First-principles data

| Crystal | Symmetry | System | Method | Remark | Result | expt. |
|---|---|---|---|---|---|---|
| AlBAs$_{2}$ | R3m | pressurized to 5 GPa | PBEsol | - | lowest zone-center optical phonon frequency (negative if imaginary) 45.74 cm^-1 | - |
| NbVC$_{2}$ | P$\bar{6}$m2 | at the lattice parameters of TaNbC$_{2}$ | HSE06 | - | computed energy band gap 0.00 eV | - |
| Y$_{3}$C | R$\bar{3}$c | - | LDA (VWN) | - | density of states within about 0.2 eV of the Fermi energy 1.444 states/eV per atom | - |
| Al$_{7}$As$_{5}$Sb$_{2}$ | R3m | pressurized to 3 GPa | PBEsol | without LO-TO splitting | maximum zone-center phonon frequency (no LO-TO splitting) 394 cm^-1 | - |
| Mg2Pb2SeTe3 | P-4m2 | - | HSE06 | - | density 4.973 g cm⁻³; mean NN distance 2.870 Å; lattice parameter a 4.724 Å; unit-cell parameter c 13.84 Å; mean Pb-site bond distance (CN = 4) 3.049 Å | - |
| InZnTiHf | P4mm | - | HSE03 | - | computed energy band gap 0.00 eV | - |
| NiLaSi$_{2}$ | R$\bar{3}$m | at the lattice parameters of SrNiSi$_{2}$ | HSE06 | - | density of states within about 0.2 eV of the Fermi energy 0.322 states/eV per atom; Fermi-surface average of v$_{F}$ 6.954 10⁵ m/s | - |
| SnSi$_{3}$ | Cmcm | biaxially strained by -1.5% in the (100) plane | AM05 | - | volume 22.8 A^3/atom | - |
| Au7Ge | Fm-3m | - | MS-B86bl | - | density of states within about 0.2 eV of the Fermi energy 0.278 states/eV per atom | - |
| Pd3AgCu2 | P-3m1 | +1.2% shear strain between [11-20] and [0001] | HISS | - | computed energy band gap 0.00 eV | - |
| L12 Rh$_{3}$V | - | +2.4% uniaxial deformation along [001] | HSE06 | without LO-TO splitting | maximum zone-center phonon frequency (no LO-TO splitting) 247 cm^-1 | - |
| Ta$_{2}$AlLuO$_{8}$ | Imm2 | - | HSE06 | - | computed energy band gap 4.50 eV | - |
| InLaGe | P3m1 | - | PBEsol | - | volume 26.0 A^3/atom | - |
| K$_{2}$TeCl$_{4}$I$_{2}$ | I4/m | - | PBEsol | - | ΔH$_{f}$ -1.19 eV per atom | - |
| Ga$_{2}$AgCaSi | Imm2 | - | r2SCAN | - | density of states within about 0.2 eV of the Fermi energy 0.201 states/eV per atom; direction-averaged Drude plasma frequency 4.758 eV; mean ρ$_{0}$ × λ over crystal directions 20.26 10⁻¹⁶ Ω m² | - |
| MgCdZnSe2S | C2 | - | r2SCAN | - | mean high-frequency relative permittivity 5.339; n$_{∞}$ (orientational average) 2.311 | - |
| Nb$_{3}$Ta | P2/m | at the lattice parameters of TaMo$_{3}$ | LDA | doubtful | Fermi-surface average of v$_{F}$ 4.808 10⁵ m/s | - |
| Cd$_{3}$MgS$_{3}$Se | Cm | - | r²SCAN+D3(BJ) | - | harmonic mean of the directional hole effective masses 0.472 m0 | - |
| GeAl$_{2}$ZrO$_{6}$ | P$\bar{3}$m1 | - | MACE-MPA-0 (machine-learned potential) | doubtful: it relaxed to a cell whose proportions differ from the given one's by over 8% | bulk modulus B$_{0}$ 159 GPa | - |
| CaYB2O6 | R-3 | - | HSE06 | - | elastic tensor component C$_{44}$ 42.17 GPa; Voigt-Reuss-Hill Poisson ratio ν$_{VRH}$ 0.319; longitudinal sound velocity v$_{l}$ (polycrystalline) 6.787 km/s; transverse sound velocity v$_{t}$ of the polycrystalline aggregate 3.498 km/s; θ$_{D}$ from the mean sound velocity 504.4 K | - |
| CdTe | Pmmn | - | PBEsol | - | volume 37.4 A^3/atom | CdTe (F-43m): volume 34.01 Å³/atom (diffraction) |
| C15 V$_{2}$Hf | - | - | r²SCAN+rVV10 | - | volume 16.0 A^3/atom | volume 16.80 Å³/atom (diffraction) |
| PbBaO$_{3}$ | R$\bar{3}$ | - | HSE06 | - | computed E$_{g}$ (direct) 3.156 eV | - |
| CdSr$_{2}$O$_{2}$ClBr | I4mm | - | r²SCAN+D3(BJ) | - | volume 20.5 A^3/atom | - |
| AgCuNb$_{4}$ | P4mm | - | PBEsol | - | density of states within about 0.4 eV of the Fermi energy 0.809 states/eV per atom; maximum zone-centre phonon frequency ω$_{max}$ of the modelled cell 245.9 cm^-1; enthalpy of mixing ΔH$_{mix}$ from the P4/nmm end members Nb$_{2}$Cu and Nb$_{2}$Ag 6.886 meV atom⁻¹ | - |
| Au$_{2}$InAsS$_{4}$ | P1 | - | r2SCAN | - | θ$_{D}$ from the mean sound velocity 135.3 K | - |
| In$_{2}$HgSrGe | I4mm | - | PET-MAD-S 1.6 (machine-learned potential) | - | lowest zone-center optical phonon frequency (negative if imaginary) 32.35 cm^-1 | - |
| AuYSTe | R$\bar{3}$m | - | PET-OMAD-S (machine-learned potential) | - | ΔH$_{f}$ -1.09 eV per atom | - |
| Ca$_{2}$SrBaO$_{4}$ | Cmmm | - | HSE06 | - | maximum zone-centre phonon frequency ω$_{max}$ of the modelled cell 497.4 cm^-1 | - |
| In2GaAlAs4 | I-42m, No. 121 | - | r2SCAN | - | ΔH$_{f}$ -0.45 eV per atom | - |
| Ca$_{4}$Sr$_{2}$Te$_{5}$Se | C2/m | - | PBEsol | - | harmonic mean of the directional hole effective masses 0.326 m0; G$_{H}$ 25.05 GPa; E$_{VRH}$ 62.21 GPa; maximum zone-centre phonon frequency ω$_{max}$ of the modelled cell 207.5 cm^-1; enthalpy of mixing ΔH$_{mix}$ from the Immm end members SrCa$_{2}$Te$_{3}$ and SrCa$_{2}$Se$_{3}$ 8.673 meV atom⁻¹; Voigt-Reuss-Hill Poisson ratio ν$_{VRH}$ 0.242 | - |
| Sn$_{3}$Ga$_{3}$AuCu$_{2}$Zr$_{3}$ | P$\bar{1}$ | - | MACE-MPA-0 (machine-learned potential) | - | bulk modulus B$_{0}$ 104 GPa | - |